Simulation summary

C1 Ga1 Li1 in P63/mmc was studied in DFT (PBE), where its elastic tensor component C13 equals 10.53 GPa, its elastic tensor component C44 equals 24.44 GPa, its Poisson's ratio ν_H in the Hill approximation equals 0.262, its aggregate compressional wave velocity V_P equals 5.775 km/s, its transverse sound velocity v_t of the polycrystalline aggregate equals 3.278 km/s and its Debye temperature from elastic wave velocities equals 466.5 K.

Experiment gives As1 Nb1 (I41md) a volume of 17.39 Å³/atom (diffraction). As1 Nb1 in P63/mmc was studied in DFT (PBEsol), where its volume per atom equals 17 Å^3/atom.

Within PET-OMat-S (machine-learned potential), B1 Si1 Sn1 Ti6 in P-6 is found to have a formation energy of -0.5 eV per atom.

ZrPdTe4 in P-3m1 was studied in DFT-LDA, where its DOS within ~0.2 eV of E_F equals 0.344 states/eV per atom.

Within r2SCAN meta-GGA, C2 Ta1 V1 in P4/mmm is found to have a volume per atom of 10 Å^3/atom.

Co3 Ge2 Hf3 Si1 in P-6 was studied in MACE-MPA-0 (machine-learned potential), where its lowest zone-center optical phonon frequency (negative if imaginary) equals 80.28 cm⁻¹.

Within PBE+D3(BJ), P2 Pb1 Sn1 in R3m is found to have a calculated lowest direct band-gap energy E_dir of 0.729 eV.

Sn2SSe3 in P-3m1 was studied in SevenNet-l3i5 (machine-learned potential) (remark: doubtful: it includes the strain energy of another functional's geometry), where its formation energy equals -0.1 eV per atom.

Within RPBE, MgCd2Zn3O6 in P3m1 is found to have a calculated band gap of 0.2 eV.

Within PET-OMAD-S+D3(BJ) (machine-learned potential), an isolated sheet of Ga1 Sb3 Se4 Te2 (in-plane ε_xx = ε_yy = +1.5%) is found to have a strain energy of 1.831 meV/atom and an avg. in-plane σ_2D (tension > 0) of 0.725 N/m.

Within DFT (PBE), ordered AlP0.5As0.5 in P-4m2 ([001]–[110] shear strain: +1.5%) is found to have a low-frequency dielectric constant of 11.

Within PET-OMAD-S (machine-learned potential), Ba2ZrTiTe6 in P-3m1 is found to have a lowest zone-center optical phonon frequency (negative if imaginary) of -33.42 cm⁻¹.

Ni1 Pt1 Ru1 Si6 in P3m1 was studied in DFT-LDA, where its density equals 6.742 g/cm³, its ⟨d_NN⟩ equals 2.363 Å, its cell length a equals 3.893 Å, its c-axis lattice parameter equals 9.823 Å and its average of the 8 shortest interatomic distances from the Pt site equals 2.467 Å.

Within HSE06@PBE, Al3 B5 N8 in Cm (+1% strain applied along the [100] axis) is found to have a calculated band gap of 4.7 eV.

Within PET-MAD-S 1.6 (machine-learned potential), NbMoN2 in P-3m1 (+3% biaxial strain in the (0001) plane) is found to have a strain energy of 32.33 meV/atom and a direction-averaged in-plane stress σ_ip (positive for tension) of 15.83 GPa.

Experimentally, LaTiO3 (phase not stated) has a saturation moment per atom of 0.0014 μB (polycrystal, 4.2 K, weak ferromagnet, approximate value). Within DFT (PBE), LaTiO3 in P3m1 is found to have a magnetic moment per atom of 0.2 μB/atom.

Fe3 Mn1 in Cmmm was studied in RPBE, where its DOS within ~0.2 eV of E_F equals 1.004 states/eV per atom, its average electron speed at the Fermi level equals 3.021 10⁵ m/s, its spin polarization near the Fermi level equals 46.15 % and its largest single-site spin moment (m_max) equals 2.292 Bohr magnetons.

Within DFT (PBEsol), C1 K6 Te1 in P-6m2 is found to have a density of 2.047 g/cm³, a ⟨d_NN⟩ of 3.174 Å, a cell length a of 5.850 Å, a c-axis lattice parameter of 10.24 Å and an average of the 5 shortest interatomic distances from the Te site of 3.426 Å.

C1 Cr4 Mo4 N7 in P3m1 (biaxial ε_∥ = +1%, (0001) plane) was studied in r2SCAN meta-GGA (remark: doubtful), where its DOS within ~0.4 eV of E_F equals 0.579 states/eV per atom.

Within r2SCAN meta-GGA, PbHfSi3O9 in P-6c2 is found to have a formation energy of -3.0 eV per atom.

As measured, PbTiO3 (P4mm) at ambient pressure has a volume of 12.67 Å³/atom (158 K, diffraction). cubic PbTiO3 (P = 12 GPa) was studied in MACE-MPA-0 (machine-learned potential), where its volume per atom equals 12 Å^3/atom.

N2 Si1 Zn1 in P3m1 (P = 4.5 GPa) was studied in PET-OMAD-S (machine-learned potential), where its volume per atom equals 10 Å^3/atom.

Within DFT (PBEsol), Al4 La3 O12 Y1 in Im-3m is found to have a cell length a of 7.504 Å, a density of 6.332 g/cm³ and a ⟨d_NN⟩ of 2.030 Å.

As measured, AgZn (phase not stated) has a band gap of 0 eV (metallic, no gap). Within rSCAN, AgZn in R-3m is found to have a calculated band gap of 0.0 eV.